Formula  Space group  System  Functional  Atomic volume [A^3/atom]  observed
orthorhombic YSc2InN4  Pmmm  -  DFT (r2SCAN)  13  -
rhombohedral Y2CrN  R-3m  (0001)-plane biaxial strain: -1.5%  HSE12s  21  -
tetragonal Ni2AuZn3  P4/mmm  -  hybrid DFT (HSE06)  13  -
trigonal CdO  P3m1  -  DFT (PBEsol)  16  CdO (Fm-3m): volume 12.94 Å³/atom (diffraction)
monoclinic MnFe2Ni3  P2/m  -  MEAM (force field)  12  -
tetragonal MgZn2O3  I-4m2  -  DFT (PBEsol)  12  -
Sc3ZrCu2  P4/mmm  -  DFT (PBEsol)  19  -
Ti3WIn2  P4/mmm  -  PET-MAD-S 1.6 (machine-learned potential)  18  -
CoRhSi4  I422  -  SevenNet-l3i5 (machine-learned potential)  13  -
hexagonal AgYAl  P6_3/mmc  -  hybrid DFT (HSE06)  22  -
tetragonal ordered Mg0.5Zn0.5Ti  P4mm  -  hybrid DFT (HSE06)  17  -
monoclinic La3Tl3Se2STe3  Cm  -  DFT (PBEsol)  33  -
rhombohedral CaB2TiO6  R-3c  -  DFT (PBEsol)  10  -
monoclinic Ca2In3GaTe8  Pm  (010)-plane biaxial strain: +2.4%  hybrid DFT (HSE06)  35  -
tetragonal CuGa3As2Te2  P-4m2  -  DFT (r2SCAN)  25  -
monoclinic Cd2Sn3O8  C2/m  at 6 GPa  hybrid DFT (HSE06)  13  -